Mg2ZnO3 [P21/m], neutral O vacancy (next to 5 Mg and 1 Zn), 24-atom cell, from the pure elements by PBEsol+D3(BJ) (remark: doubtful: it includes the strain energy of another functional's geometry) => E_form 6.56 eV
ordered PtSSe0.5Te0.5 [P3m1], phosphorus substitutional on sulfur (P_S) (site 2 of 2), on 1 of 8 sublattice sites by SevenNet-0 (machine-learned potential) (remark: doubtful: it includes the strain energy of another functional's geometry) => energy of substitution 0.20 eV
Al4Ni3 [C2/m], (001) facet, 13.7 Å thin film by DFT (PBE) => E_vac − E_F 4.39 eV
CdPSe3 [R-3] by HSE06@PBE => calculated energy band gap 2.05 eV; vs observed: band gap 2.29 eV
SnZrSSe3 [Cm] by HSE06@PBE => calculated maximum gap around the Fermi energy 1.163 eV, calculated occupied-unoccupied gap 1.163 eV
SnGeSi2O8 [P1] by DFT (PBE) => Sn–neighbour distance averaged over the 4 closest atoms 1.960 Å
PbZnNP [P3m1], (11-20) facet, 5.7 Å thin film by rVV10 (remark: doubtful) => average DOS within approximately ±0.2 eV of the Fermi level 0.274 states/eV per atom
GeSb2Se2Te2 [R3m], 2D form, N = 2 layers by rev-vdW-DF2 (remark: doubtful) => E_vac − E_F 4.08 eV
Al4CoRu [R-3m], neutral missing aluminum atom (V_Al) (10-fold site), 24-atom supercell, referenced to the pure elements by r2SCAN meta-GGA (remark: doubtful: it includes the strain energy of another functional's geometry) => E_form 2.43 eV
trirutile magnesium tantalate, (001) facet, 9.2 Å thin film by DFT (PBEsol) => electron affinity 4.99 eV
A15 niobium-germanium, aluminum substitutional on germanium (Al_Ge), on 1 of 8 sublattice sites by r2SCAN meta-GGA (remark: doubtful: the average over energy may be far from the value at the Fermi level itself, and can even change the other way) => average DOS within approximately ±0.4 eV of the Fermi level 1.015 states/eV per atom
WSiC2 [P3m1], bismuth substitutional on silicon (Bi_Si) (site 1 of 2), on 1 of 8 sublattice sites by DFT (PBEsol) => average DOS within approximately ±0.4 eV of the Fermi level 0.311 states/eV per atom
NaKGeF6 [F-43m], (110) facet, 8.8 Å thin film by DFT (PBE) => average distance from each atom to its closest neighbor 1.976 Å, distance between the top and bottom atomic planes of the slab 8.412 Å, closest atom–atom distance 1.794 Å
ordered Si0.5Ge0.5O2 [P6_3mc] by revPBE+D3(BJ) => ΔE_f -1.96 eV/atom
In2SrBaO5 [Cc], neutral missing indium atom (V_In) (4-fold site), 36-atom supercell, referenced to the pure elements by DFT (PBE) => E_form 6.71 eV
Pb4S2SeTe [C2/m], (100) surface, 14.1 Å film by HSE06@PBE => valence band maximum below the vacuum level 5.68 eV
MnFeNi2 [P4/mmm], (110) surface, 5.6 Å film by DFT (PBEsol) => calculated energy band gap 0.00 eV
Ca4GeN4 [P2_1/c], antimony substitutional on germanium (Sb_Ge), on 1 of 4 sublattice sites by DFT (PBEsol) => energy of substitution 2.26 eV
ordered Ta0.25Nb0.75N [P-6m2], molybdenum substitutional on tantalum (Mo_Ta), on 1 of 4 sublattice sites by DFT-LDA => average DOS within approximately ±0.4 eV of the Fermi level 0.105 states/eV per atom
Ga3InAl2Sb6 [P31m], cadmium substitutional on gallium (Cd_Ga), on 1 of 9 sublattice sites by MACE-MPA-0 (machine-learned potential) => energy of substitution 0.35 eV
rock-salt BaSe [Fm-3m] by TPSS (remark: doubtful: it includes the strain energy of another functional's geometry) => ΔE_f -2.15 eV/atom; vs observed: formation enthalpy -378.7 kJ/mol (powder, 298.15 K, aqueous solution calorimetry)
ordered InAs0.25P0.5Sb0.25 [P-42m] by DFT (PBEsol) => volume 28.3 Å^3/atom
LuAlGa2O6 [Cm] by DFT (PBE) => effective mass of electrons 0.31 mₑ
Zn2SeTe [Cm], neutral O interstitial, under -1.5% of biaxial strain in the (11-20) plane, 32-atom cell, from the pure elements by DFT (PBE) (remark: doubtful: it includes the strain energy of another functional's geometry) => E_form 0.29 eV